{"compound": "HgGeS", "space_group": "P3m1, no. 156", "system": "biaxially strained by +2.4% in the (0001) plane", "method": "r2SCAN+rVV10", "cell volume per atom [Å³/atom]": 25.5}
{"compound": "LiYTe2", "space_group": "P-3m1, no. 164", "method": "DFT (PBEsol)", "cell volume per atom [Å³/atom]": 27.2}
{"compound": "Pt2Mo-type VNi2", "space_group": "Immm", "method": "WC", "cell volume per atom [Å³/atom]": 11.0, "expt.": "volume = 11.57 Å³/atom (diffraction)"}
{"compound": "RuGe", "space_group": "Pm-3m", "method": "PET-OMAD-S (machine-learned potential)", "cell volume per atom [Å³/atom]": 13.5}
{"compound": "Ta2CoRu5", "space_group": "I4/mmm, no. 139", "method": "DFT (PBEsol)", "cell volume per atom [Å³/atom]": 13.9}
{"compound": "IrNiIn4", "space_group": "P4/mmm, no. 123", "method": "OFR2", "cell volume per atom [Å³/atom]": 20.2}
{"compound": "B2 YZn", "space_group": "Pm-3m, no. 221", "system": "under an applied pressure of 0.5 GPa", "method": "DFT (PBEsol)", "cell volume per atom [Å³/atom]": 21.6, "expt.": "YZn (Pm-3m) at ambient pressure: volume = 22.56 Å³/atom (diffraction)"}
{"compound": "LiRuF6", "space_group": "P312, no. 149", "system": "biaxially strained by -1.2% in the (0001) plane", "method": "r2SCAN-L", "cell volume per atom [Å³/atom]": 11.4}